Computed values

Li<sub>3</sub>RuO<sub>4</sub> (space group I-43m) was studied in HSE06, where its calculated electronic band gap equals 2.7 eV.
Within DD-r²SCANH, Li2Si2O5 (space group Ccc2) is found to have a calculated electronic band gap of 9.7 eV.
Cd<sub>3</sub>GaSb<sub>3</sub> (space group P-6m2) was studied in r²SCAN+rVV10, where its calculated electronic band gap equals 0.0 eV.
KH<sub>4</sub>BO<sub>4</sub> (space group I4<sub>1</sub>/a) was studied in r2SCAN, where its calculated electronic band gap equals 5.9 eV.
Within PBE, PtSBr<sub>2</sub> (space group P-4m2) is found to have a calculated electronic band gap of 0.0 eV.
Ba4ZrV3O12 (space group P4mm) was studied in r2SCAN, where its calculated electronic band gap equals 0.0 eV.
Na<sub>4</sub>TeO<sub>5</sub> (space group I4) was studied in HSE06, where its calculated electronic band gap equals 3.6 eV.
KRuO<sub>3</sub> (space group P6<sub>3</sub>/mmc) was studied in HSE06, where its calculated electronic band gap equals 2.4 eV.
Within PBE, LaNi<sub>2</sub>Sn<sub>2</sub> (space group P4/nmm) is found to have a calculated electronic band gap of 0.0 eV.
Within r2SCAN, Ag<sub>3</sub>F<sub>4</sub> (space group P2<sub>1</sub>/c) is found to have a calculated electronic band gap of 0.4 eV.
Within HSE06, KCuHfSe<sub>3</sub> (space group Cmcm) is found to have a calculated electronic band gap of 1.1 eV. In experiments on KCuHfSe3 (P21/m), the band gap is 1.3 eV (powder, diffuse reflectance).
Ac<sub>4</sub>NiMn<sub>3</sub>O<sub>12</sub> (space group R-3) was studied in r²SCAN+U, where its calculated electronic band gap equals 0.5 eV.
Cs<sub>2</sub>NiI<sub>6</sub> (space group Fm-3m) was studied in HSE06, where its calculated electronic band gap equals 0.3 eV.
Within HSE06, CaBiO<sub>2</sub>I (space group P2<sub>1</sub>/m) is found to have a calculated electronic band gap of 3.9 eV.
Within r²SCANh, NaCuCd<sub>3</sub>S<sub>4</sub> (space group R3m) is found to have a calculated electronic band gap of 0.9 eV.
HgReCl<sub>6</sub> (space group P-31c) was studied in HSE06, where its calculated electronic band gap equals 2.5 eV.
NaGaSe<sub>2</sub>S<sub>2</sub> (space group P1) was studied in r²SCAN+rVV10, where its calculated electronic band gap equals 1.5 eV.
Within HSEsol, BaCdSb<sub>2</sub> (space group I4/mmm) is found to have a calculated electronic band gap of 0.0 eV.
Cs<sub>3</sub>As<sub>5</sub>O<sub>9</sub> (space group P31m) was studied in PBE, where its calculated electronic band gap equals 3.2 eV.
Within HSE06, CaTa<sub>2</sub>O<sub>6</sub> (space group R32) is found to have a calculated electronic band gap of 4.1 eV. In the lab, CaTa2O6 (phase not stated) shows a band gap of 4.0 eV.
Na<sub>2</sub>SnSe<sub>3</sub> (space group C2/m) was studied in r2SCAN, where its calculated electronic band gap equals 1.2 eV.
Li2InGaS4 (space group Pc) was studied in r²SCAN+rVV10, where its calculated electronic band gap equals 3.1 eV.
Within r2SCAN, MnHf<sub>3</sub>CN<sub>3</sub> (space group Pm-3m) is found to have a calculated electronic band gap of 0.0 eV.
Within DD-RSH-CAM, NaBeP (space group P4/nmm) is found to have a calculated electronic band gap of 2.5 eV.
BaZnAsH (space group P4/nmm) was studied in PBE, where its calculated electronic band gap equals 0.2 eV.
Li<sub>2</sub>BaSnS<sub>4</sub> (space group I-42m) was studied in DD-r²SCANH with spin-orbit coupling, where its calculated electronic band gap equals 4.3 eV. In experiments on it, the band gap is 3.07 eV (tetragonal).
Within HSE06, Li2ZnSiO4 (space group Pc) is found to have a calculated electronic band gap of 5.9 eV.
Within PBEsol, PrNbO4 (space group C2/c) (remark: 4f levels left out) is found to have a calculated electronic band gap of 3.6 eV.
Within HSEsol, RbK2Cu3P2 (space group R-3m) is found to have a calculated electronic band gap of 2.0 eV.
Within r2SCAN, MgRuIrSb (space group P4/nmm) is found to have a calculated electronic band gap of 0.0 eV.
PbLu<sub>2</sub>TiO<sub>6</sub> (space group P2<sub>1</sub>/m) was studied in HSE06, where its calculated electronic band gap equals 3.6 eV.
Within HSE06, Be2Al2O5 (space group Cmc21) is found to have a calculated electronic band gap of 6.6 eV.